First-principles data

Compound & Space group & experiment & Theory & V/N [Å^3/atom] \\
\hline
triclinic Fe12O13 & P1 & - & r2SCAN+U & 10.4 \\
monoclinic NaCoZr2F11 & C2/m & volume 13.98 Å³/atom (293 K, diffraction) & r2SCAN+U & 14.3 \\
monoclinic ordered Hf0.5Ti0.5S3 & Pm & - & r2SCAN+rVV10 & 19.6 \\
rhombohedral BiSiTe3 & R-3 & - & r2SCAN+rVV10 & 33.6 \\
orthorhombic ScInTe3 & Cmc21 & - & r2SCAN+rVV10 & 33.0 \\
orthorhombic PtSnSe & Pca21 & - & r²SCAN & 21.0 \\
triclinic BaSc2(P2O7)2 & P-1 & - & r²SCAN & 14.4 \\
triclinic Ba2YGaS5 & P-1 & - & r2SCAN+rVV10 & 26.1 \\
triclinic Mo2Si4O7(PO4)4 & P-1 & volume 13.73 Å³/atom (diffraction) & r2SCAN+U & 13.8 \\
triclinic ZnFeP2O7 & P-1 & - & r2SCAN+U & 11.1 \\
orthorhombic Sr2CeO4 & Pbam & - & r²SCAN & 16.3 \\
Tl-1212 TlSr2YCu2O7 & - & - & r²SCAN & 13.2 \\
orthorhombic SrDy2S4 & Pnma & - & r²SCAN & 24.5 \\
Ba2ZrSnO6 & Fm-3m & - & r²SCAN & 14.5 \\
MgAlCrO4 spinel & Imma & - & r2SCAN+U & 9.9 \\
W2MoTe4Se2 & P3m1 & - & r2SCAN+rVV10 & 24.6 \\
LiSrPO4 & P61 & - & r²SCAN & 12.7 \\
rhombohedral BaAl2As2O7 & R32 & - & r²SCAN & 16.4 \\
orthorhombic NH4BePO4 & Pna21 & - & r²SCAN & 8.4 \\
hexagonal BaTaS3 & P63/mmc & volume 23.31 Å³/atom (diffraction) & r²SCAN & 23.7 \\
cubic Ni3Si & Pm-3m & - & r²SCAN & 10.4 \\
LaCrO3 & Pm-3m & volume 11.86 Å³/atom (diffraction) & r2SCAN+U & 11.6 \\
rhombohedral Mn2AlCr3S8 & R-3m & - & r²SCAN & 18.5 \\
α-Li3N & - & volume 11.36 Å³/atom (diffraction) & r²SCAN & 10.9 \\
rhombohedral CdPtF6 & R-3 & volume 13.82 Å³/atom (diffraction) & r²SCAN & 13.8 \\
InTa7O19 & P-6c2 & - & r²SCAN & 12.3 \\
monoclinic Li2PbO3 & C2/c & - & r²SCAN & 10.7 \\
Cu2CdSiTe2S2 & C2 & - & r²SCAN & 23.2 \\
orthorhombic BaGa2O4 & Ama2 & - & r²SCAN & 15.8 \\
Li5ReO6 & C2/m & volume 8.70 Å³/atom (diffraction) & r²SCAN & 8.5 \\
Au2TeS & Cm & - & r2SCAN+rVV10 & 24.1 \\
monoclinic BaCo2(PO4)2 & P21/c & volume 14.37 Å³/atom (298 K, diffraction) & r2SCAN+U & 14.4 \\